DFT results

We ran RS-DDH on Sr2GeO4 (space group I4/mmm) (-1% biaxial strain in the (001) plane) and found that its calculated E_gap is 5.56 eV.

When Rb3NbSeTe3 (space group R3m) (-1.2% biaxial strain in the (0001) plane) is calculated with DFT (LDA), the calculated E_gap is 1.07 eV.

We ran DFT (PBEsol) on potassium cadmium chloride (K2CdCl4) (space group C2/m) and found that its bulk modulus B is 17 GPa.

We ran MGGAC on InCuAsO4 (space group I-4) and found that its average DOS within approximately ±0.2 eV of the Fermi level is 0.230 states/eV per atom.

When Y2OSeF2 (space group R-3m) is calculated with DFT (r2SCAN), the ΔH_f is -3.72 eV/atom.

When magnesium mercury zinc selenide (Mg2HgZnSe4) (space group Pmm2) is calculated with DFT (r2SCAN), the volume is 26.1 Å³ per atom.

When KNO2 (space group Imm2) is calculated with rVV10, the volume is 18.0 Å³ per atom. In the lab, KNO2 (Cm) shows a volume of 18.41 Å³/atom (diffraction).

When O (space group Cmcm) is calculated with vdW-DF3-opt1, the volume is 11.1 Å³ per atom.

When sodium yttrium ruthenium hydride (NaYRuH6) (space group F-43m) is calculated with B3LYP, the calculated E_gap is 4.36 eV.

We ran DFT (PBEsol) on Ga2GeS (space group R-3m) (on the lattice of Sc2GeS) and found that its lowest zone-centre optic mode frequency (negative when imaginary) is 57.79 cm-1.

We ran DFT (PBEsol) on Ag4C2SO5 (space group Pm) (remark: doubtful: the cell and its end members may not have kept one structure) and found that its formation energy referenced to the P21/m phases of Ag2CO3 and Ag2CS3 is -4.348 meV/atom.

When NaCuHgSiSSe3 (space group P1) is calculated with DFT (PBEsol), the calculated lowest direct band-gap energy E_dir is 0.379 eV.

We ran DFT (PBEsol) on rock-salt CaSe (space group Fm-3m) and found that its volume is 25.3 Å³ per atom.

When cobalt zirconium fluoride (CoZrF6) (space group R-3) is calculated with hybrid DFT (HSE06), the calculated E_gap is 4.87 eV.

We ran WC on La3ZnIn2 intermetallic (space group P4/mmm) and found that its volume is 28.2 Å³ per atom.

When ZrCu2Ga intermetallic (space group Fm-3m) (-0.75% uniaxial strain along [111]) is calculated with DFT (PBEsol), the lowest zone-centre optic mode frequency (negative when imaginary) is 139.6 cm-1.

We ran DFT (r2SCAN) on TiRu2RhAl2 intermetallic (space group Cmmm) (+2.4% uniaxial strain along [010]) and found that its lowest zone-centre optic mode frequency (negative when imaginary) is 129.7 cm-1.

When aluminum nitride (AlN) (space group F-43m) (-0.5% uniaxial strain along [111]) is calculated with DFT (LDA), the strain energy is 0.346 meV/atom and the σ (uniaxial, tension positive) is -2.192 GPa.

We ran optB86b-vdW on titanium sulfide (Ti2S3) (space group R-3m) and found that its volume is 17.5 Å³ per atom.

When Pb3CdSe4 (space group C2/m) (-2.25% biaxial strain in the (010) plane, other dimensions held) is calculated with hybrid DFT (HSE06), the calculated lowest direct band-gap energy E_dir is 1.262 eV.

We ran PET-MAD-S 1.6 (machine-learned potential) on platinum antimonide (Pt4Sb) (space group I4/m) (remark: doubtful: the cell is unstable against strain in DFT) and found that its c11 is 198.2 GPa, its c12 is 171.5 GPa, its c13 is 150.2 GPa, its c33 is 192.2 GPa and its c44 is 34.70 GPa.

We ran DFT (r2SCAN) on lanthanum titanium niobium germanide (La2TiNbGe2) (space group P-4m2) (+1% biaxial strain in the (001) plane) and found that its lattice parameter a is 4.146 Å, its cell parameter along the c axis is 8.361 Å, its crystal density is 6.516 g cm⁻³, its mean nearest-neighbour distance is 2.874 Å, its smallest first-neighbour distance of niobium is 2.757 Å and its longest Nb bond length in the first coordination shell is 2.932 Å.

We ran hybrid DFT (HSE06) on ordered Ta2W0.5Mo0.5 (space group P4/mmm) and found that its average DOS within approximately ±0.2 eV of the Fermi level is 0.788 states/eV per atom.

We ran HISS on hafnium niobium carbide (HfNb3C4) (space group Cmmm) and found that its bulk modulus B is 326 GPa.

We ran DFT (r2SCAN) on Y2CoSn3 intermetallic (space group Cm) and found that its lattice parameter a is 10.90 Å, its b-axis lattice constant is 4.535 Å, its cell parameter along the c axis is 7.255 Å, its crystal density is 7.087 g cm⁻³, its mean nearest-neighbour distance is 2.678 Å and its angle between the a and c axes of the conventional cell is 129.3 deg.

When InO (space group I4/mmm) is calculated with MS2, the calculated lowest direct band-gap energy E_dir is 0.758 eV.

We ran hybrid DFT (HSE06) on ordered Cd0.6Hg0.4Se (space group I-4m2) (+1% uniaxial strain along [100]) and found that its calculated lowest direct band-gap energy E_dir is 0.700 eV, its strain energy is 0.420 meV/atom and its σ (uniaxial, tension positive) is 0.464 GPa.

When WMo2S5Te (space group P3m1) (-0.5% biaxial strain in the (0001) plane) is calculated with HISS+SOC, the calculated E_gap is 0.34 eV.

We ran r2SCAN+D3(BJ) on Pt3ZrS5Te3 (space group P3m1) (remark: without LO-TO splitting) and found that its maximum zone-center phonon frequency (no LO-TO splitting) is 324 cm-1.

When GaAl2B2Sb5 (space group R3m) (-1.5% uniaxial strain along [0001]) is calculated with AM05, the strain energy is 2.299 meV/atom and the σ (uniaxial, tension positive) is -1.987 GPa.

When SrRuIrGa2 (space group I-4m2) is calculated with DFT (PBEsol), the average DOS within approximately ±0.2 eV of the Fermi level is 0.644 states/eV per atom, the Drude plasma energy ħω_p averaged over directions is 3.717 eV, the Drude plasma frequency for light polarized in the basal plane is 4.277 eV, the c-axis Drude plasma frequency is 2.207 eV, the product of resistivity and electron mean free path, averaged over directions is 16.38 10⁻¹⁶ Ω m² and the basal-plane ρλ is 12.68 10⁻¹⁶ Ω m².

When B3NP2 (space group Imm2) is calculated with HLE17, the conduction-band effective mass is 0.39 mₑ.